Computed values

According to DFT (r2SCAN), Ca2PdO3 (Immm, No. 71) has a shear modulus of 66 GPa and a Young's modulus of 169 GPa.
According to DFT (r2SCAN), the (103) surface of Ni2PtGa3 (P212121) (no spin) has a surface energy of 1.54 J/m2.
According to DFT (r2SCAN), Be2Al3As3Te2 (Imm2) has a volume of 22.8 Å³/atom.
According to DFT (r2SCAN), BaSi2S5 (I-42m, No. 121) has a volume of 31.9 Å³/atom.
According to DFT (PBEsol), KBa7Sc4Nb4O24 (P-43m) has a volume of 13.7 Å³/atom.
At the DFT (r2SCAN) level, Ag2HfTeO6 (P-31c) shows a formation energy of -1.55 eV/atom.
According to DFT (r2SCAN), the (331) surface of Ni7CuSi16 (Fm-3m, No. 225) (non-spin-polarized) has a surface energy of 1.19 J/m2.
At the DFT (r2SCAN) level, Ga2ZrO5 (Cmcm) shows an electronic permittivity of 3.90, a lowest optical vibration at Γ of 30 cm⁻¹ and a highest vibration at Γ, with the longitudinal shift of 828 cm⁻¹.
At the DFT (r2SCAN) level, Ca6AlP5 (P63/mcm, No. 193) shows a density of 2.13 g/cm³ and a cohesive energy of 4.02 eV/atom.
At the vdW-DF3-opt2 level, CuNb8Si2S16F6 (R3m, No. 160) shows a volume of 18.9 Å³/atom.
According to HSE06+D3, Ba3CaAs2F2 (P-1, No. 2) has a volume of 26.6 Å³/atom.
At the hybrid DFT (HSE06) level, α-quartz GeO2 (P3221) shows a calculated least direct gap of 5.52 eV. As measured, it has a band gap of 6.6 eV (hexagonal, quartz type).
At the DFT (r2SCAN) level, TiNi5Pt5ZnAl8 (I-4, No. 82) shows a bulk modulus of 189 GPa.
According to G0W0@r2SCAN (with r2SCAN's spin-orbit coupling added), Ca2Bi2O7 (P3121, No. 152) has a calculated least direct gap by G0W0 with spin-orbit coupling of 2.02 eV and a calculated excess of the least direct gap over the band gap by G0W0 with spin-orbit coupling of 0.00 eV.
According to DFT (r2SCAN), Hf6Pd8Al3Sn3 (P-4m2, No. 115) has a bulk modulus of 144 GPa.
At the r2SCAN+rVV10 level, Zn3In2GaAs3Te3 (Pmm2) shows a shear modulus of 29 GPa and a Young's modulus of 74 GPa.
At the DFT (r2SCAN) level, Ba2Zr6N9 (P-1) shows a volume of 15.2 Å³/atom.
According to DFT (r2SCAN), the (121) surface of Hf3N4 (P2/c) has an ionization energy of 4.38 eV.
At the DFT (r2SCAN) level, Mn4SiB4 (Immm) shows a formation energy of -0.34 eV/atom.
According to DFT (r2SCAN), Zn2Sn2As3N (C2, No. 5) has a density of 5.81 g/cm³, an energy above competing phases of 92 meV/atom and a cohesive energy of 2.98 eV/atom.
According to r2SCAN+rVV10, SrCdPF (P4/nmm, No. 129) has a density of 5.22 g/cm³, an energy above competing phases of 31 meV/atom and a cohesive energy of 3.97 eV/atom.
According to hybrid DFT (HSE06), EuBO3 (P21/m, No. 11) has a calculated band gap of 2.69 eV.
At the hybrid DFT (HSE06) level, GaMoTe2Se (R3m, No. 160) shows a calculated band gap of 1.02 eV.
At the r2SCAN+rVV10 level, the (111) surface of Ni3B (Pnma, No. 62) (non-spin-polarized) shows a surface energy of 2.94 J/m2.
According to r2SCAN+D4, Sb3AsTe2 (P-3m1) has a formation energy of -0.03 eV/atom.
According to band alignment (HSE06, as a correction to r2SCAN), the (010) surface of CaYMgTaO6 (Pc, No. 7) (against: SiC) (remark: about 0.4 eV more on a face of like energy) has a barrier for holes from cubic SiC by HSE06 of 1.18 eV and a limiting barrier from cubic SiC by HSE06 at the most stable face of 1.18 eV.
At the r2SCANh level, CeAl2N3 (Cmc21, No. 36) (remark: the magnetic order is undecided) shows a largest atomic moment of 0.93 μB, a magnetisation of 0.00 T and a lead of parallel spins over the best other order of -1 meV per magnetic atom.
According to hybrid DFT (HSE06), Be3N2 (R-3c, No. 167) has a calculated band gap of 5.58 eV. As measured, Be3N2 (Ia-3) has a band gap of 3.8 eV (film, ellipsometry).
At the DFT (r2SCAN) level, the (111) surface of CuCd2MnS4 (I-42m, No. 121) shows a surface energy of 0.55 J/m2.
At the DFT (r2SCAN) level, an interstitial hydrogen atom in SrLaScGeO6 (R3, No. 146) shows a binding energy of one added H atom of -3.02 eV, a volume that one added H atom takes up of 14.8 Å³ and a change of the cell's net moment with one H atom added of 1 μB.
At the r2SCAN+rVV10 level, PdInTe4 (P-1, No. 2) shows a formation energy of -0.29 eV/atom.
According to hybrid DFT (HSE06), NiHf31O64 (Cm, No. 8) has a calculated band gap with spin-orbit coupling of 2.65 eV.